Q: What does r2SCAN+SOC give for CeScSi (space group I4/mmm, #139)?
A: The density of states within about 0.2 eV of the Fermi level is 1.970 states/eV per atom, the largest spin moment on one atom is 1.054 μB and the largest orbital moment on one atom, in size is 0.264 μB.
In experiments on CeScSi (P-1), the ordered moment is 1.51 μB (for Ce, 1.5 K, neutron powder diffraction).

Task: estimate the LDA result for TiGaSb (space group P4/nmm, #129).
Answer: density of states within about 0.2 eV of the Fermi level 0.831 states/eV per atom

Task: estimate the r2SCAN result for CaVNiAs2 (space group I-4m2).
Answer: density of states within about 0.2 eV of the Fermi level 0.424 states/eV per atom, spin polarisation near the Fermi level 34.90 %, shear modulus (Hill average) 24.26 GPa, Young's modulus (Hill average) 65.31 GPa, elastic constant C11 144.9 GPa and elastic constant C12 48.96 GPa

Task: estimate the optB86b-vdW result for BaAl2PtSi (space group I4mm, #107) (lattice fixed to that of BaMg2PtSi).
Answer: density of states within about 0.2 eV of the Fermi level 0.461 states/eV per atom

Task: estimate the r2SCAN+SOC result for CaInAuAl (space group Cmc21, #36).
Answer: density of states within about 0.2 eV of the Fermi level 0.325 states/eV per atom

Q: What does HSE06 give for CaMg6In2 (space group P4/mmm, #123)?
A: The density of states within about 0.2 eV of the Fermi level is 0.356 states/eV per atom.

Task: estimate the LDA result for CoBiSe (space group Pmn21).
Answer: density of states within about 0.2 eV of the Fermi level 0.420 states/eV per atom

Q: What does r2SCAN give for Au2Cu2SnSb (space group I4mm, #107) (+2% (001) biaxial strain, out-of-plane dimension fixed)?
A: The density of states within about 0.2 eV of the Fermi level is 0.290 states/eV per atom and the mean in-plane stress, positive in tension is 3.493 GPa.